Computed values

In the lab, VS (Pnma) shows a volume of 14.11 Å³/atom (diffraction). At the DFT-LDA level, MnP-type vanadium monosulfide shows a volume of 12.8 Å³/atom.

At the GFN1-xTB (tight binding) level, rhombohedral Ga7N2P2As3 (No. 160) ((0001) in-plane biaxial strain of -0.75%) shows a volume of 20.1 Å³/atom.

At the BEEF-vdW level, orthorhombic Al2Rh (No. 47) shows a volume of 14.4 Å³/atom.

At the BLYP level, rhombohedral LaCoCu2 (No. 160) shows a volume of 19.5 Å³/atom.

According to optB88-vdW, rhombohedral Mg2Cd3S5 (No. 166) has a volume of 19.5 Å³/atom.

At the HISS level, monoclinic Ca2Au2AsP (No. 8) shows a volume of 21.9 Å³/atom.

At the r2SCAN+D3(BJ) level, trigonal Mg2Al2Te4Se (No. 164) (uniaxial strain ε = -0.5% along [1-100]) shows a volume of 28.2 Å³/atom.

According to r2SCAN meta-GGA, Hf2N2S (Immm) has a volume of 16.4 Å³/atom.

At the WC level, TaNi (P4/mmm) shows a volume of 13.8 Å³/atom.

In experiments on unstrained AgInTe2 (I-42d), the volume is 33.02 Å³/atom (diffraction). At the r2SCAN meta-GGA level, tetragonal silver indium telluride (No. 121) ((110) in-plane biaxial strain of -1%) shows a volume of 34.4 Å³/atom.

At the GGA-PBEsol level, orthorhombic CsAuHgTe2 (No. 67) shows a volume of 35.9 Å³/atom.

At the GGA-PBEsol level, tetragonal AgCd2AlTe4 (No. 121) shows a volume of 32.0 Å³/atom.